First-principles data

delafossite AgInO2 (R-3m)
functional: CHGNet 0.3.0 (machine-learned potential)
cell volume per atom: 15.5 Å3/atom
measured: volume = 14.63 Å³/atom (diffraction)

LiAg₃Br₄ (Pm-3m)
functional: GGA-PBEsol
CBM effective mass: 0.20 m_e

TaWVRu (F-43m)
functional: GGA-PBEsol
formation enthalpy: -0.13 eV/atom

stishovite (SiO₂) (P4₂/mnm)
functional: r²SCAN
calculated electronic band gap: 6.50 eV
measured: optical gap = 8.75 eV (single crystal, 290 K, optical absorption threshold)

NaCl-type LaTe
functional: PET-OMAD-S (machine-learned potential)
cell volume per atom: 32.6 Å3/atom
measured: volume = 32.91 Å³/atom (diffraction)

InTe-II, under 6 GPa
functional: WC+SOC
calculated electronic band gap: 0.00 eV
measured: InTe (I4/mcm) at ambient pressure: band gap = 0.22 eV (polycrystal, optical absorption)

AlBAs2 (R3m), at 10 GPa
functional: TPSS
cell volume per atom: 16.9 Å3/atom

zinc-blende CdS (F-43m)
functional: r²SCAN
cell volume per atom: 25.5 Å3/atom
measured: volume = 24.81 Å³/atom (diffraction)

PbTiO₃ (P4mm), under 4 GPa
functional: PBEsol on HSE06 bands + SOC
300 K hole mobility μp, avg. over crystal directions: 118.2 cm²/Vs
in-plane (ab) hole mobility at 300 K: 145.2 cm²/Vs
hole mobility along the c axis at 300 K: 64.38 cm²/Vs

bromellite (BeO), under 3 GPa
functional: HSE06@PBE
calculated min. direct gap: 9.660 eV
measured: BeO (P63mc) at ambient pressure: band gap = 10.59 eV (ground-state structure, not zinc-blende; at Γ)

L12 TaIr3 (Pm-3m)
functional: vdW-DF2
calculated electronic band gap: 0.00 eV

TiTaNb₂C₄ (I-4m2)
functional: PET-OMAD-S (machine-learned potential)
formation enthalpy: -0.76 eV/atom

zinc-blende CdSe, biaxial ε∥ = +0.5%, (001) plane
functional: PBEsol on HSE06 bands + SOC
orientation-averaged electron mobility at 300 K: 755.9 cm²/Vs
mean μe in the strained plane at 300 K: 756.9 cm²/Vs
μe,⊥(300 K) along the strain-plane normal: 754.0 cm²/Vs
300 K hole mobility μp, avg. over crystal directions: 51.03 cm²/Vs
mean in-plane hole mobility at 300 K (plane of strain): 48.70 cm²/Vs
hole mobility μ⊥ at 300 K (perpendicular to the strain plane): 55.70 cm²/Vs
measured: unstrained CdSe (zincblende, F-43m): hole mobility = 10 cm²/(V s) (intrinsic); unstrained CdSe (β, F-43m): electron mobility = 500 cm²/(V s) (single crystal, 300 K, largest measured, nearly pure)

AlNi (R-3m)
functional: LDA
electronic density of states near the Fermi level (within about 0.2 eV): 0.369 states/eV per atom
Fermi-surface average of vF: 6.712 10⁵ m/s

LaPd₂ (P6/mmm)
functional: r²SCAN
cell volume per atom: 22.6 Å3/atom

ordered Al₀.₂₅In₀.₇₅P (P-43m)
functional: GGA-PBEsol
K0: 72 GPa

NiTe (P6₃/mmc), at the lattice parameters of PdTe
functional: GGA-PBE
magnetization M: 0.00 μB/atom

zinc-blende InP (F-43m), -1.5% uniaxial strain along [111]
functional: Vashishta (force field)
elastic strain energy: 1.671 meV per atom
uniaxial tensile stress (negative in compression): -1.394 GPa

B11 ZrAg (P4/nmm), at 3 GPa
functional: RPBE
electronic density of states near the Fermi level (within about 0.2 eV): 0.575 states/eV per atom
Fermi-surface average of vF: 4.847 10⁵ m/s

chalcopyrite-type NaPN₂
functional: GW (G0W0 from PBE)
calculated electronic band gap: 6.46 eV

hcp Ag (P6₃/mmc), biaxial ε∥ = +0.5%, (0001) plane
functional: EAM (force field)
lowest Γ-point phonon frequency excluding acoustic modes (imaginary reported as negative): 79.28 cm⁻¹

L12 ScAl3 (Pm-3m)
functional: GGA-PBEsol
length of lattice vector a: 4.073 Å
crystal density: 3.095 g cm⁻³
average nearest-neighbor distance: 2.880 Å
measured: a = 4.104 Å (cubic), density = 3.032 g/cm³ (X-ray density)

ordered Ba₀.₇₅Sr₀.₂₅S (Pm-3m)
functional: r²SCAN
enthalpy of mixing ΔH_mix from the Fm-3m end members BaS and SrS: 26.58 meV per atom

Li₂CuGe (F-43m)
functional: PET-OMat-S (machine-learned potential)
G_VRH: 42.05 GPa
Young's modulus E in the Hill approximation: 102.8 GPa
elastic modulus C11: 88.52 GPa
elastic modulus C12: 48.42 GPa
elastic modulus C44: 68.70 GPa
Poisson's ratio (Hill): 0.223